| Formula | Space group | System | Functional | Remark | Highest Γ-point phonon frequency [cm^-1] | lab value |
|---|---|---|---|---|---|---|
| WC-type niobium(III) nitride | - | at 10 GPa | PET-OMAD-S (machine-learned potential) | without LO-TO splitting | 578 | - |
| NaCl-type aluminium arsenide | - | - | optB88-vdW | without LO-TO splitting | 144 | AlAs (zinc blende, F-43m): highest zone-centre phonon = 363 cm⁻¹ (Raman) |
| AlIn2P2As | No. 8 | -2% axial strain in the [010] direction | PBEsol | without LO-TO splitting | 417 | - |
| GaIn3Se3S | No. 156 | -1.5% (0001) biaxial strain | r2SCAN+rVV10 | without LO-TO splitting | 293 | - |
| NbMo2N3 | No. 174 | - | SevenNet-0 (machine-learned potential) | without LO-TO splitting | 577 | - |
| Ge3Si | No. 166 | +1.5% (0001) biaxial strain | GFN1-xTB (tight binding) | without LO-TO splitting | 375 | - |
| Si3Ge3N8 | No. 146 | - | SevenNet-0 (machine-learned potential) | without LO-TO splitting | 872 | - |
| beta-tridymite silicon(IV) oxide | No. 194 | -0.8% axial strain in the [0001] direction | PBEsol | without LO-TO splitting | 1263 | unstrained SiO2 (P42/mnm): highest zone-centre phonon = 966.2 cm⁻¹ (Raman) |
| YScAlN3 | P3m1 | - | r2SCAN | without LO-TO splitting | 681 | - |
| BiSbSe2Te | - | 2D form, biaxially strained in plane by -1% | r2SCAN | without LO-TO splitting | 193 | - |
| 1T-vanadium(IV) telluride | - | - | PBE+D3(BJ) | without LO-TO splitting | 291 | - |
| alpha-mercury(II) sulfide | - | - | rev-vdW-DF2 | without LO-TO splitting | 313 | highest zone-centre phonon = 342 cm⁻¹ (Raman and infrared spectroscopy) |